According to r2SCAN+rVV10, a G-phase Hf$_6$Co$_{16}$Ge$_7$(110) slab has a surface energy per unit area of 2.43 J/m^2. Experiment gives BaBrF (P4/nmm) a bulk modulus of 42 GPa (powder, high-pressure X-ray diffraction). At the r2SCAN level, matlockite-type BaBrF (P4/nmm, #129) shows a B$_0$ of 41 GPa. At the a search for hops corrected in HSE06 (with a learned potential, which alone relaxed some or all structures) level, ZnGaAlO4 (Imma) (ion: H, by: interstitial, directions: 3) shows a 3D migration barrier of interstitial H (HSE06) of 0.51 eV. At the r2SCAN level, a Heusler Co$_2$FeGe(211) slab (Fm-3m, #225) shows a surface energy per unit area of 2.26 J/m^2. According to the study of doping limits (r2SCAN+rVV10, against HSE06's band edges), ZrSnSe4 (Imm2) has a p-type Fermi level limit above E$_v$ of -0.35 eV. As measured, BiMn2O5 (Pbam) has a bulk modulus of 138 GPa (synchrotron powder XRD in diamond anvil cell). According to r2SCAN, BiMn2O5 (Pbam) has a B$_0$ of 149 GPa. At the the study of adsorption in HSE06+D4 (starting from r2SCAN's structures) level, a MAX-phase Zr$_2$InN(0001) slab shows a H adsorption energy (HSE06+D4) of -1.71 eV. At the the study of adsorption in BEEF-vdW (on RPBE's structures) level, a Sr$_2$Rh$_3$P$_3$(001) slab (Immm, #71) shows a BEEF-vdW uncertainty in the adsorption energy of CO of 0.22 eV. According to r2SCAN, ZnSn3Nb2O9 (Cm) has a formation energy of -2.07 eV per atom. According to r2SCAN+U, Mn2TeO6 (P42/mnm) has a largest site-resolved magnetic moment of 3.42 μ_B, a magnetization of 0.00 T and an energy advantage of parallel spin alignment over the best alternative arrangement of -24 meV per magnetic atom. At the the study of a defect (r2SCAN+rVV10, against HSE06's band edges) level, the Os$_{Sb}$ defect in SbS$_2$ (C2/m, #12) shows an E$_f$(defect) at E$_F$ = (E$_V$ + E$_C$)/2 for the most favorable chemical potentials of 2.08 eV. According to r2SCAN, the (021) surface of Ba7Fe7F34 (C2/m) has a surface energy per unit area of 0.55 J/m^2. At the the study of a defect in HSE06 (with r2SCAN's lattice and size correction) level, interstitial H in HoTa3O9 (P21/m) (remark: 4f levels left out) shows a HSE06 defect acceptor level above the VBM of 4.50 eV, a HSE06 energy separation between the deepest defect level and the nearest band edge of 0.45 eV, a depth of the hydrogen interstitial donor level below the conduction band edge, from HSE06 of 0.45 eV and a formation energy of interstitial H⁺ at the valence band maximum (HSE06, relative to H$_2$ gas) of -3.27 eV. According to the study of a defect in HSE06 (with r2SCAN+rVV10's lattice and size correction), the F$_{O}$ defect in Bi$_2$P$_4$O$_{13}$ (C2/c, #15) has a HSE06 defect acceptor level above the VBM of 4.02 eV, a HSE06 energy separation between the deepest defect level and the nearest band edge of 2.43 eV and a dopant donor level below the CBM (HSE06) of 2.43 eV. According to r2SCAN+rVV10, a Mg$_4$Pt$_2$AlSi(0001) slab (P-6m2, #187) has a surface energy per unit area of 1.05 J/m^2. At the r2SCAN+rVV10 level, a ZrSn$_2$Se$_4$(130) slab (Pbam, #55) shows a surface energy per unit area of 0.23 J/m^2. According to r2SCAN+rVV10, ZnMnTe$_2$ (R3m, #160) has a largest site-resolved magnetic moment of 4.31 μ_B, a magnetization of 0.00 T and an energy advantage of parallel spin alignment over the best alternative arrangement of -78 meV per magnetic atom. At the r2SCAN level, a Sc$_3$ZnO(211) slab (Pm-3m, #221) shows a surface energy per unit area of 1.65 J/m^2. According to r2SCAN+rVV10, MgZn$_2$Te$_3$ (Cc, #9) has a surface area fraction of the dominant form on the equilibrium crystal shape of 33 % and a Wulff shape sphericity Ψ of 0.905. At the r2SCAN+D4 level, AuGeTe (Pmn2$_1$, #31) shows a formation energy of -0.02 eV per atom. According to r2SCAN, the P$_{i}$ defect in Mo$_2$Si (I4/mcm, #140) has a P–host binding energy for a single guest atom of -2.69 eV, a relaxation volume of one P interstitial of 17.7 Å^3 and a Δμ$_{tot}$ of the cell upon incorporation of a single P atom of 0.00 μ_B. According to r2SCAN, H-phase Ti$_2$CS has a net magnetic moment μ of 0.00 μB/atom. According to r2SCAN, a Ca$_3$Au$_4$Ga$_4$(011) slab (Immm, #71) (remark: on (011), O next to Ca, H to Ca and Ga) has a H$_2$O dissociated-state energy with the fragments next to each other (r2SCAN meta-GGA) of -1.87 eV. According to r2SCAN+rVV10, the (221) surface of A15 Mo3Os (Pm-3n) has a surface energy per unit area of 3.67 J/m^2. As measured, Na2CaV4O12 (P4/nbm) has a band gap of 2.92 eV (powder). At the r2SCAN+U level, Na2CaV4O12 (P4/nbm) shows a calculated energy band gap of 3.28 eV. According to r2SCAN, Sc$_6$VO$_{12}$ (R-3, #148) has a net magnetic moment μ of 0.05 μB/atom. At the DD-RSH-CAM with spin-orbit coupling level, BaZnO$_2$ (P3$_1$21, #152) shows a calculated energy by which the lowest direct gap exceeds the band gap with the DD-RSH-CAM functional of 0.01 eV. At the r2SCAN+rVV10 level, Nb$_3$Te$_2$ (I4/mmm, #139) (treated as non-magnetic) shows a V/N of 22.6 Å³ per atom. According to HSE06, ZnBe$_2$S$_3$ (Fdd2, #43) has a V/N of 16.0 Å³ per atom. At the vdW-DF3-opt2 level, AuS$_2$Br (C222$_1$, #20) shows a formation energy of -0.06 eV per atom. At the r2SCAN level, Cs$_2$Li$_3$GaO$_4$ (Ibam, #72) shows a mass per unit volume of 4.70 g/cm³, a signed distance to the hull of all other phases (positive above) of -26 meV/atom and a cohesive energy of 3.95 eV per atom. At the r2SCAN level, a CaIn$_5$O$_8$(111) slab (F-43m, #216) shows a surface energy per unit area of 0.80 J/m^2.